AlGaNSb in Pmm2 | r²SCAN | density of states within about 0.2 eV of the Fermi energy 0.285 states/eV per atom | average Fermi velocity 7.701 10⁵ m/s
Hf2TiC2N in P3m1 | PBE | ρ 10.60 g cm⁻³ | nearest-neighbor distance averaged over all atoms 2.238 Å | a 3.203 Å | c 7.813 Å | mean bond length between the Ti site and its 6 nearest neighbours 2.217 Å
Hg2SeTe in P-4m2 | PBE | mean atomic volume 34.1 Å3/atom
wurtzite CdTe in P63mc | PBEsol | calculated bandgap energy 0.71 eV [expt.: CdTe (P63mc): band gap 1.47 eV (film, UV-Vis absorption)]
GaAl2In3P3As3 in Cm | PBEsol | mean atomic volume 24.1 Å3/atom
β-InSe | PBE+D3(BJ) | Voigt–Reuss–Hill shear modulus 14.69 GPa | polycrystalline Young's modulus (Hill) 37.49 GPa | elastic stiffness constant C11 64.07 GPa | elastic stiffness constant C12 21.34 GPa | elastic stiffness constant C13 12.67 GPa
Mo3WS8 in Pmm2, external pressure of 1.5 GPa | PBE+D3(BJ) | a 3.136 Å | lattice parameter b 11.87 Å | c 5.433 Å | ρ 5.977 g cm⁻³ | nearest-neighbor distance averaged over all atoms 2.395 Å | smallest first-neighbour distance of sulfur 2.394 Å
Eu2SrWO6 in I4/m | PBE+U | maximum local spin moment 6.740 μB
Al2GaInO6 in Cm | PBEsol | calculated bandgap energy 2.46 eV
Cr3WO12 in Pm | rVV10 | heat of formation -1.83 eV per atom
La2ScInO6 in P21/c, +2.4% biaxial strain in the (001) plane, other dimensions held | PBEsol | directional harmonic mean hole mass ⟨1/m_h*⟩⁻¹ 1.250 m₀ | mean in-plane stress (negative in compression) 8.169 GPa
Ti3HfSi4 in Pm, (001) biaxial strain, ε = +2.4% | PBE | a 5.200 Å | lattice parameter b 3.768 Å | c 6.513 Å | ρ 5.652 g cm⁻³ | nearest-neighbor distance averaged over all atoms 2.547 Å | smallest first-neighbour distance of silicon 2.453 Å
SnAlZn3Ag3 in Pm | PBEsol | heat of formation 0.03 eV per atom
AgNaB2Se4 in I422, external pressure of 2 GPa | PBEsol | calculated bandgap energy 0.68 eV
HfSiC2 in P3m1 | PBEsol | calculated lowest direct bandgap 1.159 eV
SiGe7 in Pmm2, (001) biaxial strain, ε = -0.5% | GFN1-xTB (tight binding) | E_strained − E_unstrained 0.414 meV per atom | mean in-plane stress (negative in compression) -0.594 GPa
CuPt-ordered GaInSb2 | TPSS | D(E_F) 0.008 states/eV per atom
SnSi3C2Ge2 in P3m1 | PET-MAD-S 1.6 (machine-learned potential) | heat of formation 0.22 eV per atom
In2ScAlN4 in Cm, +2% uniaxial strain along [100] | PET-OMat-S (machine-learned potential) | mean atomic volume 14.3 Å3/atom
PbZnAg4Li2 in R-3m, (0001) biaxial strain, ε = -1.2% | rSCAN | calculated bandgap energy 0.00 eV
Ge8Se3Te5 in Cm, +1.5% biaxial strain in the (001) plane | LDA | calculated bandgap energy 0.20 eV
Al2Ga2SbBi3 in Pm | optB88-vdW | heat of formation 0.03 eV per atom
Hf3Zr3N8 in R-3m | BLYP | m_e* 0.29 m₀
In6N5P in P3m1 | PBEsol | bulk modulus K 116 GPa
cubic Rb2S, external pressure of 1.5 GPa | optB88-vdW | mean atomic volume 36.1 Å3/atom [expt.: Rb2S (Fm-3m) at ambient pressure: volume 37.31 Å³/atom (diffraction)]
Mg3SiGe2N6 in C2/m | r²SCAN (remark: doubtful) | m_e* 0.45 m₀
AlGaIn2As4 in Pmm2, (010) biaxial strain, ε = +1.2% | PBEsol | E_strained − E_unstrained 2.757 meV per atom | mean in-plane stress (negative in compression) 1.417 GPa
RuCo2Nb in P4/mmm | SevenNet-0 (machine-learned potential) (remark: without LO-TO splitting) | highest Γ-point phonon frequency 199 1/cm
HfBaN2 in R3m, (0001) biaxial strain, ε = -2.4% | LDA | mean atomic volume 18.1 Å3/atom
AlIn3Sc3N7 in Cm, (001) biaxial strain, ε = +2% | r²SCAN | a 14.22 Å | lattice parameter b 3.261 Å | c 7.778 Å | ρ 6.018 g cm⁻³ | nearest-neighbor distance averaged over all atoms 2.224 Å | smallest first-neighbour distance of aluminum 2.122 Å
quartz (SiO2) in P3221, (0001) biaxial strain, ε = +1.2% | r2SCAN+D4 (remark: doubtful) | directional harmonic mean hole mass ⟨1/m_h*⟩⁻¹ 3.161 m₀
BiAlPd6 in P4/mmm, under uniaxial strain of -1% in the [001] direction | PET-MAD-S 1.6 (machine-learned potential) | E_strained − E_unstrained 0.525 meV per atom | longitudinal stress in uniaxial tension (+) or compression (−) -1.063 GPa